{"compound": "Li2HgSiO4", "space_group": "Pmn21", "method": "r2SCAN meta-GGA", "shear modulus [GPa]": 42, "Young's modulus [GPa]": 108}
{"compound": "hexagonal LaNi2Zn3(20-21) surface", "space_group": "P6/mmm", "system": "no spin", "method": "r2SCAN meta-GGA", "work function [eV]": 3.59}
{"compound": "LiAlB8", "space_group": "Pmn21", "method": "r2SCAN meta-GGA", "formation energy [eV per atom]": -0.13}
{"compound": "tetragonal Ta2RuAu", "space_group": "P4/mmm", "method": "r2SCAN meta-GGA", "magnetic moment [μB per atom]": 0.00}
{"compound": "UNi5", "space_group": "F-43m", "method": "r2SCAN meta-GGA", "shear modulus [GPa]": 80, "Young's modulus [GPa]": 211}
{"compound": "NbRh", "space_group": "P4/mmm", "system": "(112) surface", "method": "r2SCAN meta-GGA", "surface energy [J/m²]": 2.49}
{"compound": "triclinic Ga2Ge2O7", "space_group": "P-1", "method": "r2SCAN meta-GGA", "density [g/cm³]": 6.25, "energy above competing phases [meV/atom]": 32, "cohesive energy [eV/atom]": 4.94}
{"compound": "tetragonal Pb4Zr3TiO12", "space_group": "I4mm", "method": "r2SCAN meta-GGA", "magnetic moment [μB per atom]": 0.00}
{"compound": "MnCo", "space_group": "Cmmm", "method": "r2SCAN meta-GGA", "formation energy [eV per atom]": -0.14}
{"compound": "monoclinic TbScFe2Si4(100) surface", "space_group": "P21/m", "system": "no spin", "method": "r2SCAN meta-GGA", "work function [eV]": 3.43}
{"compound": "orthorhombic Zr3GaN(130) surface", "space_group": "Cmcm", "method": "r2SCAN meta-GGA", "remark": "on (130), O nearest to Zr, H to Ga", "barrier to splitting adsorbed H2O in r2SCAN [eV]": 0.42, "transition-state energy for splitting H2O in r2SCAN [eV]": -0.58}
{"compound": "monoclinic Zn38PtGeTe40(010) surface", "space_group": "Pm", "method": "r2SCAN meta-GGA", "remark": "on the Zn2PtGeTe4 side of (010), nearest to Pt", "transition-state energy for splitting H2 in r2SCAN [eV]": 0.14}
{"compound": "BeAl2SiO6", "space_group": "Pmna", "system": "(012) surface", "method": "r2SCAN meta-GGA", "ionization energy [eV]": 6.81}
{"compound": "orthorhombic Rb2BeZnAs2", "space_group": "Pccm", "method": "HSE06+D3", "theoretical least direct gap [eV]": 1.01, "theoretical band gap with spin-orbit coupling [eV]": 0.85, "density [g/cm³]": 4.84, "energy above competing phases [meV/atom]": 38}
{"compound": "Cr2FeC6Sb2Te2", "space_group": "P-3m1", "method": "r2SCAN meta-GGA", "volume [Å³ per atom]": 18.6}
{"compound": "rhombohedral FeAl2Te4", "space_group": "R-3m", "method": "r2SCAN+rVV10", "magnetic moment [μB per atom]": 0.00}
{"compound": "monoclinic HfMo7N12(112) surface", "space_group": "Cm", "method": "r2SCAN meta-GGA", "surface energy [J/m²]": 1.74}
{"compound": "trigonal BaCu2GeS4", "space_group": "P3121", "method": "HSE06 hybrid DFT", "theoretical band gap [eV]": 2.37, "experiment": "band gap = 2.49 eV (UV-vis diffuse reflectance)"}
{"compound": "orthorhombic PtAg2(031) surface", "space_group": "Immm", "system": "slab: large", "method": "RPBE", "adsorption energy of OOH by RPBE [eV]": 4.07}
{"compound": "tetragonal CsTlTe2", "space_group": "I4/mcm", "method": "r2SCAN+rVV10", "shear modulus [GPa]": 10, "Young's modulus [GPa]": 26}
{"compound": "CsSbO3", "space_group": "R-3", "method": "HSE06 hybrid DFT", "theoretical band gap [eV]": 4.39}
{"compound": "Nb5WOs2", "space_group": "R-3m", "system": "(01-18) surface", "method": "r2SCAN meta-GGA", "surface energy [J/m²]": 2.86}
{"compound": "cubic MoNi6Si", "space_group": "Fm-3m", "method": "r2SCAN meta-GGA", "largest atomic moment [μB]": 0.65, "magnetisation [T]": 0.23, "size of the spin polarisation at Fermi level [%]": 60, "lead of parallel spins over the best other order [meV per magnetic atom]": 60}
{"compound": "orthorhombic SnWO4", "space_group": "Pnma", "method": "r2SCAN meta-GGA", "volume [Å³ per atom]": 19.5, "experiment": "SnWO4 (Pnna): volume = 13.65 Å³/atom (diffraction)"}
{"compound": "orthorhombic TbCoGe2(110) surface", "space_group": "Cmcm", "system": "no spin", "method": "r2SCAN meta-GGA", "work function [eV]": 3.47}
{"compound": "monoclinic Hf3NiPdPtAlSnSb", "space_group": "Cm", "method": "r2SCAN meta-GGA", "shear modulus [GPa]": 72, "Young's modulus [GPa]": 184}
{"compound": "trigonal Hf2ZrSe6", "space_group": "P-3m1", "system": "wavelength: 1550", "method": "HSE06 with independent particles, at long wavelengths", "long-wave refractive index by independent particles on HSE06's bands": 2.98, "long-wave birefringence by independent particles on HSE06's bands": 0.470}
{"compound": "La2Sc5Zr3C2N8", "space_group": "Cm", "method": "r2SCAN meta-GGA", "bulk modulus [GPa]": 155}
{"compound": "Ba2GaTaO6", "space_group": "Fm-3m", "system": "(210) surface", "method": "r2SCAN meta-GGA", "surface energy [J/m²]": 1.22}
{"compound": "hexagonal LaPt4Hg", "space_group": "P63mc", "method": "r2SCAN meta-GGA", "shear modulus [GPa]": 34, "Young's modulus [GPa]": 94}
{"compound": "triclinic Na22Ge4S9", "space_group": "P1", "method": "r2SCAN meta-GGA", "shear modulus [GPa]": 11, "Young's modulus [GPa]": 28}
{"compound": "La2YB3O9", "space_group": "C2/c", "method": "HSE06 hybrid DFT", "theoretical band gap [eV]": 6.82}